Simulation summary

Task: estimate the DFT (r2SCAN) result for RuNiZnGa (space group F-43m).
Answer: formation energy per atom -0.28 eV per atom

Q: What does r2SCAN+D4 give for Mg$_5$ZnO$_6$ (magnesium zinc oxide) (space group P31m) (remark: doubtful: it includes the strain energy of another functional's geometry)?
A: The formation energy per atom is -2.76 eV per atom.

Q: What does DFT-PBEsol give for red copper oxide (space group Pn$\bar{3}$m) (remark: without LO-TO splitting)?
A: The highest phonon wavenumber at q = 0 (without LO–TO splitting) is 652 cm⁻¹.
Experimentally, it has a highest zone-centre phonon of 79 meV (Γ4- (Γ15-) mode).

Q: What does DFT (r2SCAN) give for CsKCa2Sb2 (space group P4mm)?
A: The atomic volume is 41.8 Å³/atom.

Task: estimate the SevenNet-0+D3(BJ) (machine-learned potential) result for lithium hexafluorotitanate (space group P$\bar{3}$1m).
Answer: atomic volume 10.3 Å³/atom
As measured, Li2TiF6 (P42/mnm) has a volume of 10.64 Å³/atom (diffraction).

Q: What does AFQMC give for Zn$_4$OTeS$_2$ (space group P$\bar{4}$2m)?
A: The cohesive energy (E$_{coh}$) is 2.982 eV per atom.

Task: estimate the hybrid DFT (HSE06) result for Be2Hg2Zn3Te7 (space group R3m).
Answer: density 6.215 g/cm³, average nearest-neighbour interatomic distance 2.593 Å, unit-cell parameter a 4.320 Å, c-axis lattice parameter 74.81 Å and average Be-site bond length (4 nearest neighbors) 2.551 Å

Task: estimate the r2SCAN+D3(BJ) result for Mg2SnSiN4 (space group I-42m) (-4.5% uniaxial strain along [100], other dimensions held).
Answer: E$_{strain}$ 17.63 meV/atom and σ (uniaxial, tension positive) -10.58 GPa

Q: What does AM05 give for Zr$_2$RuZn intermetallic (space group P4/mmm)?
A: The computed band-gap energy is 0.00 eV.

Q: What does DFT (LDA) give for ordered TiTaSe$_{0.5}$S$_{0.5}$ (space group Imma)?
A: The atomic volume is 16.7 Å³/atom.

Task: estimate the DFT (r2SCAN) result for Mg$_2$AgAlSe$_4$ (magnesium silver aluminum selenide) (space group I$\bar{4}$2m) ((001) plane strained biaxially by +0.8%).
Answer: static dielectric constant 7.5

Task: estimate the AM05 result for HgSnF$_6$ (mercury tin fluoride) (space group R$\bar{3}$).
Answer: computed band-gap energy 2.64 eV

Task: estimate the DFT-PBEsol result for SrThF$_6$ (strontium thorium fluoride) (space group R$\bar{3}$).
Answer: bulk elastic modulus 46 GPa

Q: What does DFT-PBEsol give for WZrGe$_2$ (tungsten zirconium germanide) (space group P$\bar{6}$m2) (using the WTiGe$_2$ cell parameters)?
A: The product of resistivity and electron mean free path along the c direction is 27.91 10⁻¹⁶ Ω m².

Task: estimate the r2SCAN+D3(BJ) result for ordered In$_{0.5}$Ga$_{0.5}$Te (space group R3m).
Answer: min. optical phonon freq. at Γ (imag. as negative) 16.43 cm⁻¹

Q: What does DFT (r2SCAN) give for ordered Sc$_{0.5}$In$_{0.25}$Ga$_{0.25}$N (space group P3m1) (+0.8% axial strain in the [0001] direction)?
A: The atomic volume is 14.0 Å³/atom.

Task: estimate the HSE12s result for chalcopyrite AgGaS2 (space group I-42d).
Answer: computed band-gap energy 2.43 eV
When it is measured, the band gap is 2.55 eV (chalcopyrite).

Task: estimate the DFT (r2SCAN) result for Ca$_2$ScSe$_3$ (calcium scandium selenide) (space group Immm) (using the Ca$_2$LaSe$_3$ cell parameters).
Answer: density of states within about 0.2 eV of the Fermi energy 0.536 states/eV per atom

Q: What does r2SCAN+SOC give for Fe$_2$GaV intermetallic (space group Fm$\bar{3}$m) ((001) plane strained biaxially by -0.75%)?
A: The E$_{strain}$ is 1.873 meV/atom and the avg. in-plane stress (+ = tension) is -3.546 GPa.

Task: estimate the DFT (r2SCAN) result for CoCuAl$_2$ intermetallic (space group P4/mmm).
Answer: density of states within about 0.2 eV of the Fermi energy 0.378 states/eV per atom, average Fermi velocity 5.611 10⁵ m/s, near-E$_F$ spin polarization -37.61 % and largest atomic spin magnetic moment 0.849 μ_B

Q: What does DFT (r2SCAN) give for TaMo$_5$ intermetallic (space group P4/mmm)?
A: The bulk resistivity at room temperature is 5.6 micro-ohm cm.

Q: What does DFT (LDA) give for cubic Ra₂YAsO₆ (space group Fm-3m, no. 225) (remark: doubtful: it includes the strain energy of another functional's geometry)?
A: The formation energy per atom is -2.95 eV per atom.

Task: estimate the mBEEF result for ordered ZnS$_{0.5}$Te$_{0.5}$ (space group R3m).
Answer: computed direct gap E$_g$,dir 0.898 eV

Q: What does DFT-PBEsol give for Al$_2$SSe$_2$ (space group C2/m) (remark: doubtful)?
A: The hole effective mass (harmonic mean over directions) is 0.624 m₀.